Calculated properties

With GGA-PBEsol, we obtain for Ca3PSb (Pmm2) (-1.5% biaxial strain in the (010) plane) a cell length a of 4.498 Å, a unit-cell parameter b of 5.299 Å, a length of lattice vector c of 6.915 Å, a density of 2.750 g/cm3, a mean NN distance of 2.886 Å and a minimum first-shell distance around P of 2.833 Å.

Calculations on scheelite SrWO4 ([001] axis strained uniaxially by +1.2%) with HSE06@PBE yield a theoretical smallest valence-to-conduction band gap at the same k-point of 6.229 eV.

With GGA-PBE, we obtain for trigonal Hf2ZrS6 (P-3m1) an electron band mass of 0.59 m_e.

With GGA-PBEsol, we obtain for AlGaP2 (P-4m2) (-2.25% uniaxial strain along [110], other dimensions held) an E_strained − E_unstrained of 4.293 meV atom⁻¹ and an applied uniaxial stress (σ > 0 for tension) of -2.996 GPa.

With SevenNet-0 (machine-learned potential), we obtain for rhombohedral ZnTiO3 (R-3c) a C44 of 79.56 GPa, a νH of 0.317, a vL (polycrystal) of 7.866 km s⁻¹, a transverse wave speed cT in a polycrystalline solid of 4.075 km s⁻¹ and a ΘD (elastic) of 618.4 K.

With GGA-PBE, we obtain for rhombohedral ordered In0.5Al0.5N (R3m) ([0001] axis strained uniaxially by -0.8%) an electron band mass of 0.11 m_e.

With GLLB-SC, we obtain for In2GaAl3P2N4 (P1) (+3.6% biaxial strain in the (001) plane) a theoretical smallest valence-to-conduction band gap at the same k-point of 1.909 eV.

Calculations on trigonal WVS2Se2 (P3m1) (biaxial ε∥ = +2%, (0001) plane) with PBE+D3(BJ) yield a lattice strain perpendicular to the (0001) planes of -0.746 %.

Calculations on Lu2SiO5 (P21/c) with GGA-PBE yield an electron band mass of 0.46 m_e.

Calculations on rhombohedral Rb4HgP2 (R-3m) (at the lattice parameters of K4HgP2) with GGA-PBEsol yield a mean NN distance of 2.899 Å and an average first-shell bond length around the Rb site of 3.610 Å.

Calculations on monoclinic ordered W0.25Mo0.75Si2 (C2/m) (biaxial ε∥ = +1.6%, (001) plane) with r²SCAN yield a largest Si–ligand distance in the first coordination shell of 2.673 Å and a lattice strain perpendicular to the (001) planes of -0.655 %.

Experiment gives unstrained BaTiO3 (Pm-3m) a volume of 12.86 Å³/atom (diffraction). Calculations on cubic BaTiO3 (Pm-3m) (+1.5% uniaxial strain along [110]) with PET-OMAD-S+D3(BJ) (machine-learned potential) yield a cell volume per atom of 12.4 Å³ per atom.